DFT results

ordered Hg0.5Zn0.5Se (No. 160) by DFT (PBEsol) => incompressibility 56 GPa
Rh2CaP2 (No. 139) by PET-OMAD-S (machine-learned potential) => incompressibility 140 GPa
MgO, -3.6% biaxial strain parallel to (111) by DFT (PBEsol) => incompressibility 200 GPa; vs observed: unstrained MgO (Fm-3m): bulk modulus 162.2 GPa (298 K, isothermal)
alpha-Zr (No. 194), pressurized to 3 GPa by PET-OMAD-S (machine-learned potential) => incompressibility 97 GPa; vs observed: Zr (P63/mmc) at ambient pressure: bulk modulus 89.8 GPa
ordered Na0.25Li0.75I (No. 221) by DFT (PBE) => incompressibility 18 GPa
SiC (No. 44) by DFT (PBEsol) => incompressibility 191 GPa; vs observed: SiC (phase not stated): bulk modulus 226.5 GPa (ceramic, hot-pressed with AlN sintering aid, ultrasonic)
Al2NiRh (No. 123) by MACE-MPA-0 (machine-learned potential) => incompressibility 182 GPa
vacancy-ordered double perovskite Rb2PdBr6 (Fm-3m) by DFT (PBEsol) => incompressibility 14 GPa
VAs (P63/mmc) by PET-OMAD-S (machine-learned potential) => incompressibility 146 GPa
Ga2InCu3O6 (No. 12) by PET-OMAD-S (machine-learned potential) => incompressibility 151 GPa
HfNb3B8 (P6/mmm) by PET-OMAD-S (machine-learned potential) => incompressibility 255 GPa
B1 MgS by DFT (PBE) => incompressibility 74 GPa; vs observed: bulk modulus 78.9 GPa (powder, high-pressure equation of state)
Al3Rh (No. 187) by DFT-LDA => incompressibility 114 GPa
L12 Al3Sc by PET-OMat-S (machine-learned potential) => incompressibility 83 GPa; vs observed: bulk modulus 91.5 GPa (L12 ordered cubic, 298 K)
WC-type MoC by DFT (PBEsol) => incompressibility 373 GPa
zinc-blende BAs by DFT (PBEsol) => incompressibility 141 GPa; vs observed: bulk modulus 142 GPa (cubic, single crystal)